Computed values

Calculations on CsNa$_{2}$Be$_{6}$(BO$_{3}$)$_{5}$ (C2, #5) with HSE yield a calculated lowest direct bandgap of 6.19 eV.

Calculations on Hf$_{2}$(CN$_{2}$)F$_{6}$ (Cmmm, #65) with r²SCANh yield a calculated lowest direct bandgap of 4.51 eV, a calculated band-gap energy (incl. SOC) of 4.49 eV, a mass density of 4.64 g/cm³ and a formation energy with respect to competing phases of 37 meV/atom.

With HSE, we obtain for ZrRhCuSn (F-43m) a calculated lowest direct bandgap of 1.54 eV.

Calculations on RaIn$_{4}$S$_{7}$ (Pc, #7) with HSE yield a calculated lowest direct bandgap of 2.68 eV.

With HSE, we obtain for MgCdZn$_{2}$Sb$_{4}$ (P2$_{1}$, #4) a calculated lowest direct bandgap of 1.07 eV.

With HSE, we obtain for GeSi2O6 (C2) a calculated lowest direct bandgap of 6.98 eV.

Calculations on Gd$_{2}$Y$_{2}$O$_{4}$TeF$_{2}$ (P2$_{1}$/c, #14) with HSE yield a calculated lowest direct bandgap of 2.40 eV.

Calculations on Cu$_{2}$O(SO$_{4}$) (C2/m, #12) with HSE yield a calculated lowest direct bandgap of 3.49 eV.

Calculations on LiRhGeO$_{4}$ (Imma, #74) with HSE yield a calculated lowest direct bandgap of 3.81 eV.

Calculations on SrCuBSe$_{3}$ (P2$_{1}$, #4) with HSE yield a calculated lowest direct bandgap of 3.23 eV, a calculated band-gap energy (incl. SOC) of 2.96 eV, a mass density of 4.51 g/cm³ and a formation energy with respect to competing phases of 43 meV/atom.

When BiOI (P4/nmm) is measured, the smallest direct gap is 1.94 eV (298 K, optical absorption). Calculations on tetragonal BiOI (P4/nmm) with HSE yield a calculated lowest direct bandgap of 2.63 eV.

With HSE, we obtain for NaAuO$_{2}$ (Cmcm, #63) a calculated lowest direct bandgap of 3.35 eV.

Calculations on YTa$_{7}$O$_{19}$ (Pm, #6) with HSE yield a calculated lowest direct bandgap of 4.51 eV, a mass density of 7.67 g/cm³ and a formation energy with respect to competing phases of 10 meV/atom.

Calculations on Ga$_{6}$Ge$_{4}$O$_{15}$ (P3, #143) with HSE yield a calculated lowest direct bandgap of 4.03 eV.

In the lab, GeSe (Pnma) shows a smallest direct gap of 1.15 eV (single crystal, room-temperature absorption). Calculations on alpha-GeSe (Pnma, #62) with HSE yield a calculated lowest direct bandgap of 1.36 eV.

In the lab, GeS (Pnma) shows a smallest direct gap of 1.6 eV (single crystal, room-temperature absorption). With HSE, we obtain for GeS (R$\bar{3}$m, #166) a calculated lowest direct bandgap of 0.83 eV.

With HSE, we obtain for Rb$_{4}$CuCdSnSb (Pmma, #51) a calculated lowest direct bandgap of 0.74 eV and a calculated band-gap energy (incl. SOC) of 0.75 eV.

With HSE, we obtain for AsCd₂GaS₂ (Cmc2₁, orthorhombic) a calculated lowest direct bandgap of 1.58 eV and a calculated band-gap energy (incl. SOC) of 1.53 eV.

With HSE, we obtain for RbGaS2 (C2/c) a calculated lowest direct bandgap of 3.75 eV.

Calculations on KInSb4 (C2) with HSE yield a calculated lowest direct bandgap of 1.64 eV.

Calculations on Ca$_{2}$TaNbO$_{4}$F$_{2}$ (Ima2, #46) with HSE yield a calculated lowest direct bandgap of 2.59 eV.

With HSE, we obtain for AgIrS$_{2}$ (R$\bar{3}$m, #166) a calculated lowest direct bandgap of 2.19 eV, a calculated band-gap energy (incl. SOC) of 1.87 eV, a mass density of 7.70 g/cm³ and a formation energy with respect to competing phases of -55 meV/atom.

With HSE, we obtain for ordered InSb$_{0.5}$P$_{0.5}$ (I$\bar{4}$2d, #122) a calculated lowest direct bandgap of 0.70 eV, a mass density of 5.30 g/cm³ and a formation energy with respect to competing phases of 27 meV/atom.

In experiments on MgMoO4 (C2/m), the optical gap is 4.97 eV (the energy at which the edge's Urbach tails converge, from 100 to 500 K, by optical absorption, on a single crystal). With HSE, we obtain for MgMoO$_{4}$ (P$\bar{1}$, #2) a calculated lowest direct bandgap of 4.28 eV and a mass density of 4.68 g/cm³.